First-principles data

| Compound | Space group | Case | Theory | Remark | Result | expt. |
|---|---|---|---|---|---|---|
| Cu3Al2 | C2/m | +1.5% biaxial strain in the (001) plane, other dimensions held | PBEsol | - | mean nearest-neighbor separation 2.544 angstrom; distance from copper to the closest atom in its first coordination shell 2.544 angstrom; maximum first-shell Cu–neighbour separation r_max 3.319 angstrom | - |
| Al3Ga3P5As | Pmm2, orthorhombic | - | PBE | - | calculated bandgap energy 1.42 eV | - |
| PbCdSTe | R3m, rhombohedral | fixed CdHgSTe cell | HSE06 | - | calculated bandgap energy 1.53 eV | - |
| Cr3WO12 | Pm, monoclinic | - | r²SCAN+rVV10 | doubtful: it includes the strain energy of another functional's geometry | formation energy per atom -1.74 eV per atom | - |
| W2Li2O7 | P-1, triclinic | +1% (001) biaxial strain | optB88-vdW | - | atomic volume 12.5 A^3/atom | unstrained W2Li2O7 (P-1): volume 12.26 Å³/atom (diffraction) |
| In3Ag3Mg2 | P-6m2, hexagonal | - | LDA | - | atomic volume 19.0 A^3/atom | - |
| TiPdSi2 | Pmc21 | -1% biaxial strain in the (100) plane | PBEsol | - | atomic volume 14.4 A^3/atom | - |
| rock-salt NaF | - | - | PBEsol | - | formation energy per atom -2.70 eV per atom | formation enthalpy -569 kJ/mol, or -2.95 eV/atom (298 K) |
| SnO | - | 2D form, under an in-plane biaxial strain of +1% | PET-OMAD-S (machine-learned potential) | doubtful: it relaxed to a cell whose proportions differ from the given one's by over 8% | energy difference ΔE with respect to the unstrained lattice 0.783 meV atom⁻¹; avg. in-plane σ2D (tension > 0) 0.375 N/m | - |
| As3N5 | Imm2, orthorhombic | - | r²SCAN | - | calculated bandgap energy 1.58 eV | - |
| NiFe2Zr2Si4 | Cmce, orthorhombic | - | PBE | - | formation energy per atom -0.72 eV per atom | - |
| KTlTeCl6 | P4/nmm | - | LDA | - | E − E(F-43m ordering) 0.429 meV atom⁻¹ | - |
| SnGe2N4 | Imma | - | LDA | - | electron band mass 0.13 mₑ | - |
| Pb3Zr2TiO9 | Amm2 | - | r²SCAN | - | atomic volume 14.0 A^3/atom | - |
| ordered W0.75Mo0.25O3 | P4/mmm, tetragonal | - | HSE06@PBE | - | calculated min. direct gap 1.856 eV | - |
| K5RbCl6 | C2/m, monoclinic | - | MACE-MPA-0+D3(BJ) (machine-learned potential) | - | formation energy per atom -2.18 eV per atom | - |